Calculated properties

PbGe3Se4 (Pmc21, no. 26) by r2SCAN+rVV10 -> cell volume per atom 24.9 Å³ per atom
chalcopyrite CdSiAs2 by r2SCANh -> cell volume per atom 23.8 Å³ per atom
BaGaN (P4/nmm, no. 129) by r2SCAN -> cell volume per atom 22.1 Å³ per atom
Zr2Mn3Ni (R-3m) by r2SCAN -> cell volume per atom 16.0 Å³ per atom
RhSnS (Pbca, no. 61) by r2SCAN -> cell volume per atom 18.6 Å³ per atom
Sc4Sb3Te (Cmmm, no. 65) by r2SCAN+rVV10 -> cell volume per atom 25.1 Å³ per atom
Bi2OS2 (C2/m, no. 12) by r2SCAN+D4 -> cell volume per atom 23.5 Å³ per atom
RhSn2 (I4/mcm, no. 140) by r2SCAN+rVV10 -> cell volume per atom 19.5 Å³ per atom [measured: volume 19.37 Å³/atom (diffraction)]
Ca5DyFeTi5Si6O30 (P1, no. 1) by r2SCAN+U -> cell volume per atom 11.5 Å³ per atom
PaAl4 (Imma, no. 74) by r2SCAN -> cell volume per atom 18.9 Å³ per atom
Mn3B (Cmcm, no. 63) by r2SCAN -> cell volume per atom 10.8 Å³ per atom
Nb3Sb5O15 (Pnc2, no. 30) by r2SCAN+rVV10 -> cell volume per atom 14.4 Å³ per atom
Tb2Pt9Ge3 (C2/c, no. 15) by r2SCAN -> cell volume per atom 16.8 Å³ per atom
ZnBe2Se3 (Fdd2, no. 43) by r2SCAN+rVV10 -> cell volume per atom 18.8 Å³ per atom
TmVO4 (I41/amd, no. 141) by r2SCAN -> cell volume per atom 12.8 Å³ per atom [measured: volume 12.66 Å³/atom (diffraction)]
N4S4O2 (P21/c, no. 14) by r2SCAN+rVV10 -> cell volume per atom 15.9 Å³ per atom
Sc3Zr2C2N2 (R-3m, no. 166), spin-unpolarized by r2SCAN -> cell volume per atom 13.9 Å³ per atom
B1 CdSe, spin-unpolarized by r2SCAN+rVV10 -> cell volume per atom 22.6 Å³ per atom [measured: CdSe (P63mc): volume 28.05 Å³/atom (diffraction)]
LaPdAs (P63/mmc, no. 194) by r2SCAN -> cell volume per atom 22.4 Å³ per atom
CaYCuAs2 (P63mc) by r2SCAN -> cell volume per atom 21.9 Å³ per atom
antiperovskite Sc3InN (Pm-3m, no. 221) by r2SCAN -> cell volume per atom 17.7 Å³ per atom [measured: volume 17.60 Å³/atom (diffraction)]
Pb4SnTeS4 (R3m, no. 160) by HSE06+D3 -> cell volume per atom 26.2 Å³ per atom
GaNbO4 (C2/m, no. 12) by r2SCANh -> cell volume per atom 12.3 Å³ per atom [measured: GaNbO4 (C2): volume 12.59 Å³/atom (diffraction)]
Ir3Si2 (P-3m1, no. 164) by r2SCAN -> cell volume per atom 14.1 Å³ per atom
MgZr (P4/mmm, no. 123) by r2SCAN -> cell volume per atom 22.4 Å³ per atom
ErNb2Fe9 (R-3m, no. 166) by r2SCAN -> cell volume per atom 13.9 Å³ per atom
Rh2Pd13 (P-1) by PBEsol -> cell volume per atom 14.4 Å³ per atom
Lu8Y7AlO16(O2)8 (Cm, no. 8) by r2SCAN -> cell volume per atom 12.2 Å³ per atom
CoCN2 (P63/mmc, no. 194) by r2SCAN -> cell volume per atom 10.2 Å³ per atom [measured: volume 10.49 Å³/atom (293 K, diffraction)]
Ni2SbTe (P-6m2, no. 187) by r2SCAN+rVV10 -> cell volume per atom 17.5 Å³ per atom
CaHgO2 (R-3m, no. 166) by r2SCAN -> cell volume per atom 17.2 Å³ per atom
DyAg16Ga8Al7Te32 (I-4, no. 82) by r2SCAN+rVV10 -> cell volume per atom 30.6 Å³ per atom